Q: What does DFT (r2SCAN) give for tetragonal europium iron arsenide [I4/mmm] (remark: doubtful)?
A: The electronic density of states near the Fermi level (within about 0.2 eV) is 0.871 states/eV per atom and the spin polarisation in the vicinity of the Fermi level is -17.20 %.

Experiment gives Al (Fm-3m) a density of 2.6989 g/cm³ (99.996% pure).
Q: What does DFT (PBE) give for Al [P6/mmm]?
A: The ρ is 2.611 g cm⁻³, the mean nearest-neighbour (NN) spacing is 2.706 Å, the a is 4.642 Å, the unit-cell parameter c is 2.759 Å and the mean radius of the first coordination shell around the aluminum site is 2.916 Å.

Q: What does DFT (PBE) give for orthorhombic SiSn [Pmma] ((001)-plane biaxial strain: +1.5%)?
A: The a is 4.273 Å, the cell length b is 4.365 Å, the unit-cell parameter c is 6.046 Å, the ρ is 4.322 g cm⁻³, the mean nearest-neighbour (NN) spacing is 2.559 Å and the min. Sn–1NN distance is 2.641 Å.

Q: What does r2SCAN+rVV10 give for PbBr2 [Pnma]?
A: The calculated bandgap is 2.8 eV.

Task: estimate the HSEsol result for orthorhombic hafnium germanate [Cmmm].
Answer: calculated bandgap 3.2 eV

Q: What does DFT (PBEsol) give for orthorhombic InAgSeS [I212121]?
A: The E_form is -0.4 eV/atom.

Task: estimate the DFT (PBE) result for AlGaSe3 [R32].
Answer: cell volume per atom 22 Å3/atom

Q: What does SCAN give for rhombohedral Zr2Hf3C5 [R-3m]?
A: The calculated bandgap is 0.0 eV.

Q: What does hybrid DFT (HSE06) give for trigonal ZnCdCaS3 [P3m1] ((0001)-plane biaxial strain: +1%)?
A: The calculated bandgap is 2.4 eV.

Q: What does PET-OMAD-S (machine-learned potential) give for rhombohedral GaIn3SbP3 [R3m] ((0001)-plane biaxial strain: -1.5%)?
A: The elastic strain energy is 4.223 meV/atom and the average in-plane stress (tensile positive) is -1.747 GPa.

Q: What does PET-OMat-S (machine-learned potential) give for trigonal NiMnSeTe [P3m1]?
A: The cell volume per atom is 19 Å3/atom.

Experimentally, Bi (R-3m) has a volume of 35.07 Å³/atom (78 K, diffraction).
Q: What does DFT (PBEsol) give for orthorhombic bismuth [Pmma] (initial space group: Pmma)?
A: The cell volume per atom is 33 Å3/atom.